First-principles data

We ran GGA-PBEsol on Rh₂AgGe (Pm-3m) and found that its DOS near EF (about ±0.4 eV) is 0.558 states/eV per atom, its Hill-averaged shear modulus GH is 52.35 GPa, its Hill-averaged Young's modulus is 144.2 GPa, its largest normal-mode wavenumber at the simulation cell's Brillouin-zone center is 270.9 1/cm, its relative energy vs. Fm-3m ordering is -36.73 meV/atom and its Poisson's ratio from the Hill-averaged bulk and shear moduli is 0.377.
When MnFe2PdCo2 (P4mm) is calculated with MACE-MPA-0 (machine-learned potential) (remark: without LO-TO splitting), the highest phonon wavenumber at q = 0 (without LO–TO splitting) is 246 1/cm.
When antiperovskite Ba3SnO (Pm-3m) (+3% uniaxial strain along [001], other dimensions held) is calculated with MACE-MPA-0 (machine-learned potential), the E_strain is 6.079 meV/atom and the tension-positive uniaxial stress is 1.834 GPa.
When K₂Ga₂As₃ (P2₁/c) is calculated with GGA-PBEsol, the cell volume per atom is 25.7 Å³/atom. Measurements on it find a volume of 25.95 Å³/atom (diffraction).
We ran GGA-PBEsol on Pb₄MgS₅ (I4) and found that its elastic stiffness c13 is 17.90 GPa, its elastic stiffness c33 is 119.2 GPa, its elastic stiffness c44 is 17.07 GPa, its Poisson's ratio from the Hill-averaged bulk and shear moduli is 0.277, its longitudinal sound speed in the polycrystalline material is 3.699 km/s and its polycrystalline transverse sound velocity is 2.053 km/s.
When PdPtGe (P6₃mc) is calculated with MACE-MPA-0 (machine-learned potential), the ΔEf is -0.47 eV per atom.
We ran r²SCAN on In₇P₄As₃ (R3m) (R3m ordering, 43% unlike pairs) and found that its cell volume per atom is 26.9 Å³/atom.
When MgAu₂SiS₂TeSe (Cc) is calculated with DFT-LDA, the DOS near EF (about ±0.4 eV) is 0.289 states/eV per atom.
We ran r²SCAN on Pb₃Hg₅S₈ (P3m1) (remark: doubtful) and found that its ΔEf is -0.28 eV per atom.
We ran PET-OMat-S (machine-learned potential) on Fe2CoGe (F-43m) (+2% uniaxial strain along [001]) and found that its cell volume per atom is 11.7 Å³/atom.
When magnesium germanide (Mg₂Ge) (P-62m) is calculated with LAK, the DOS near EF (about ±0.2 eV) is 0.191 states/eV per atom and the energy difference ΔE with respect to the Fm-3m phase is 102.6 meV/atom.
When Co3Pt5 (Pmm2) is calculated with GGA-PBEsol, the cell volume per atom is 13.6 Å³/atom.
We ran rVV10 on C₄₄H₃₄N₂Se₆ (P-1) and found that its mass per unit volume is 1.999 g cm⁻³, its average nearest-neighbor distance ⟨dNN⟩ is 1.230 Å, its lattice constant a is 4.190 Å, its b-axis lattice constant is 13.62 Å, its lattice parameter c is 16.72 Å and its average distance from the Se site to its first coordination shell is 1.914 Å.
When Ba2Cu2PAs (P-6m2) (+1.5% biaxial strain in the (10-10) plane) is calculated with SCAN+rVV10, the DOS near EF (about ±0.2 eV) is 0.119 states/eV per atom.
When MnGeBr₄ (C2/m) is calculated with r²SCAN+rVV10, the magnetic moment is 0.83 μB/atom.
We ran rev-vdW-DF2 on Cr₂AlInSe₆ (Cm) (spins antiparallel between neighbouring (001) planes) and found that its highest spin magnetic moment among all atomic sites is 2.945 μ_B and its total energy with respect to the ferromagnetically initialized calculation is 0.09 meV per Cr atom.
When VFe2C (Pna21) (-0.75% uniaxial strain along [100]) is calculated with GGA-PBEsol, the lattice constant a is 4.974 Å, the b-axis lattice constant is 4.474 Å, the lattice parameter c is 6.642 Å, the mass per unit volume is 7.849 g cm⁻³, the average nearest-neighbor distance ⟨dNN⟩ is 1.974 Å and the shortest C–neighbor distance in the first coordination shell is 1.923 Å.
We ran evGW@r²SCAN on Li₂AgTaSe₂S₂ (Fmm2) and found that its theoretical direct band gap is 3.703 eV.
We ran rMS-RPBEl on SrCaBi₆ (Amm2) (remark: doubtful: it includes the strain energy of another functional's geometry) and found that its ΔEf is -0.43 eV per atom.
When In₄Ga₂Se₅S (P3m1) (ε_[1-100] = -2.4%, uniaxial) is calculated with HSE06+D3, the lattice constant a is 3.838 Å, the mass per unit volume is 5.207 g cm⁻³, the average nearest-neighbor distance ⟨dNN⟩ is 2.542 Å, the shortest S–neighbor distance in the first coordination shell is 2.504 Å and the longest S bond length in the first coordination shell is 2.517 Å.
We ran r²SCAN on SrMgHg2In2 (P-3m1) and found that its ΔEf is -0.35 eV per atom.
When Au4Si2TeSe5 (Cm) is calculated with HSE (remark: doubtful), the CBM effective mass is 0.34 m_0.
When Ta₂Mn₂Cr₃Ru (Pmmm) is calculated with MACE-MPA-0 (machine-learned potential), the min. optical phonon freq. at Γ (imag. as negative) is 93.22 1/cm.
We ran r²SCAN on Sc3Ga2Al3P8 (Cmm2) (+0.8% biaxial strain in the (001) plane) and found that its cell volume per atom is 22.6 Å³/atom.